First-principles data

## tetragonal Rh2InSn (space group P4/mmm)
DFT-PBEsol results
bulk modulus: 171 GPa

## cubic MnNi3S4 (space group P-43m)
optB88-vdW results
density of states within about 0.2 eV of the Fermi energy: 0.595 states/eV per atom

## MoSi2-type TaNi2
DFT-PBEsol results
atomic volume: 13 Å³ per atom
observed: volume = 13.11 Å³/atom (diffraction)

## monoclinic SrPb5Te6 (space group C2/m), constrained to the SrCa5Te6 lattice
MACE-MPA-0 (machine-learned potential) results
remark: without LO-TO splitting
maximum zone-center phonon frequency (no LO-TO splitting): 130 cm^-1

## tetragonal Ti4PtCu (space group P4/mmm)
DFT-PBEsol results
density of states within about 0.2 eV of the Fermi energy: 0.719 states/eV per atom
G_VRH: 60.63 GPa
VRH-averaged elastic modulus E: 160.6 GPa
c11: 226.2 GPa
c12: 110.2 GPa
c13: 133.9 GPa

## In2Te5(I) (space group Cc)
DFT (LDA) results
remark: doubtful: it includes the strain energy of another functional's geometry
ΔH_f: -0.2 eV/atom
observed: In2Te5 (phase not stated): formation enthalpy = -175.3 kJ/mol (298.15 K)

## chalcopyrite ZnGeN2
DFT-PBEsol results
orientationally averaged refractive index in the long-wavelength limit: 2.478
observed: ZnGeN2 (alloy, P63mc): refractive index = 2.35 (film, at 632.8 nm, rutile prism coupling)

## hexagonal Mo4MgGeC2 (space group P-6m2)
optPBE-vdW results
atomic volume: 14 Å³ per atom

## tetragonal Al2GeO (space group I-42d)
DFT-PBEsol results
remark: doubtful: the cell is unstable against strain in DFT
c11: 70.75 GPa
c12: 129.9 GPa
c13: 76.26 GPa
c33: 163.6 GPa
c44: 23.87 GPa

## monoclinic MgCd2Zn3Te6 (space group Cm)
DFT-PBEsol results
bulk modulus: 44 GPa

## tetragonal LiCuInAlSe4 (space group I-4)
DFT-HSE06 results
ρ: 4.585 g/cm³
mean nearest-neighbour distance: 2.451 Å
a: 5.774 Å
unit-cell edge length c: 11.47 Å
mean Cu–neighbor distance (4 nearest neighbors): 2.475 Å
mean Li–neighbor distance (4 nearest neighbors): 2.512 Å

## CsCl-type PdIn, +1.5% uniaxial deformation along [111]
DFT-r2SCAN results
lowest optical-branch frequency at the BZ center (negative for an imaginary mode): 126.4 cm^-1